crystal	space group	system	theory	VBM depth below vacuum [eV]	observed
cassiterite (SnO2)	-	(101)-oriented surface, O termination above Sn, from the bulk band edges	hybrid DFT (HSE06)	8.6	SnO2 (rutile, P42/mnm): ionisation energy 8.5 eV
tetragonal Ga3AlP4	I-42m	(110)-oriented surface, GaAlP2 termination above Ga2P2, from the bulk band edges	hybrid DFT (HSE06)	5.8	-